DFT results

CsLaTh2O6 [C2/m] by HSE06 → calculated Eg (direct) 4.33 eV, calculated band-gap energy (incl. SOC) 4.14 eV, mass density 7.92 g/cc, energy relative to competing phases 36 meV/atom
TeO3 [Cmcm] by r2SCAN → calculated band gap 1.7 eV [experimental value: TeO3 (R-3c): optical gap = 3.1 eV (at an unstated temperature, by diffuse reflectance)]
Cu13Ta3Nb9O36 [P1, #1] by r2SCAN → shear modulus of elasticity 29 GPa, Young modulus 77 GPa
Zr8TiNbZn2Sb4 [C2, #5] by r²SCAN+rVV10 → formation energy per atom -0.6 eV per atom
SrLaPrCo2ThO8 [Cm, #8] by HSE06 → mass density 7.18 g/cc, energy relative to competing phases 42 meV/atom
Pt3Ga2GeSi3 [Imm2, #44], (101) face, sites: 2 by the study of adsorption in the RPA (on RPBE's orbitals and structures) → RPA energy of H at the top site relative to its most stable non-top site -0.28 eV, RPA energy of CO bound to a single surface atom minus that at its lowest-energy other site -0.11 eV
Be2GaPN4 [Pc, #7], (110) face by r2SCAN (remark: may be polar) → surface energy γ 1.8 J/m2
Sc3Ta2Pb2B8 [Immm, #71] by r2SCAN → net magnetization 0.0 μ_B/atom
NbSn2 [I4/mcm, #140], (110) face, slab: large by learned potential, on a structure that it relaxed and DFT didn't → H adsorption energy from a machine-learned potential (geometry optimized with that potential, not DFT) -0.75 eV
HfNbC2 [R-3m, #166], (10-14) face, sites: 2 by RPA, on RPBE's structures → RPA adsorption energy of CO -0.54 eV
Re2AlGe [P4mm, #99], (112) face by r2SCAN (remark: perhaps lowered by a distortion) → surface energy γ 1.7 J/m2
Lu2N [P63/mmc, #194] by r2SCAN (remark: the magnetic order is undecided) → net magnetization 0.0 μ_B/atom
BiInTe2 [Fd-3m, #227] by r²SCAN+rVV10 → formation energy per atom -0.3 eV per atom
3R-silver iron oxide, (01-12) face, sites: 1 by the study of adsorption in the RPA (on RPBE's orbitals and r²SCAN's structures) → RPA adsorption energy of CO -0.01 eV
Ba3VO5 [I4/mcm, #140] by r²SCAN+U → shear modulus of elasticity 35 GPa, Young modulus 92 GPa
Zr4CoNi3Ge4 [P-43m], (221) surface by r2SCAN → surface energy γ 2.1 J/m2
Na2WO4 (disodium tungstate) [Fd-3m, #227] by HSE06 → calculated Eg (direct) 6.75 eV
Sr18Zn35Si3P34 [P3m1, #156] by LAK → mass density 4.33 g/cc, energy relative to competing phases 29 meV/atom
K33OF31 [R3m, #160] by r²SCAN+rVV10 → B0 36 GPa
ordered Hg0.5Cd0.5Te0.2S0.8 [P21, #4] by r2SCAN → cell volume per atom 27 Å3/atom
Hf3BN [Pnma], (211) surface by r2SCAN → work function 4.1 eV
Mg2Ta2Mo3N8 [Cmcm, #63], (111) face by r2SCAN (remark: may be polar) → surface energy γ 2.7 J/m2
CdZn3O4 [Pmn21] by r2SCAN → mass density 6.03 g/cc, energy relative to competing phases 24 meV/atom, E_coh 3.60 eV per atom
Ac2FeAlO6 [R-3, #148] by HSE06 → calculated Eg (direct) 3.61 eV, mass density 8.79 g/cc, energy relative to competing phases 15 meV/atom